Calculated properties

| crystal | symmetry | measured | functional | result |
|---|---|---|---|---|
| cubic Laves phase Cr₂Nb | - | - | r²SCAN | C33 312 GPa; C44 74.4 GPa; C66 74.4 GPa |
| antifluorite magnesium silicide | - | shear modulus = 47.6 GPa (single crystal, isotropic average of measured single-crystal elastic constants), Young's modulus = 120 GPa (antifluorite), Poisson's ratio = 0.18, C11 = 121 GPa (300 K), C12 = 22 GPa | r2SCAN+D3 | rigidity modulus μ of the isotropic aggregate 53.1 GPa; Young's modulus of a randomly oriented polycrystal 123 GPa; isotropic transverse contraction ratio 0.160; C11 132 GPa; C12 24.7 GPa; C13 24.7 GPa |
| Cs₂HgSe₈Sn₃ | #19 | - | rev-vdW-DF2 | formation energy per atom -0.6 eV/atom |
| CePt₂ | #227 | - | GGA-PBEsol | formation energy per atom -1.0 eV/atom |